DFT results

crystal; space group; functional; result; experiment
YAg; Pm-3m; r2SCANh; formation energy -0.3 eV/atom; formation enthalpy -0.278 eV/atom
LiV3O8 (lithium vanadium oxide); P2_1/m; r2SCANh; calculated band gap 2.7 eV; -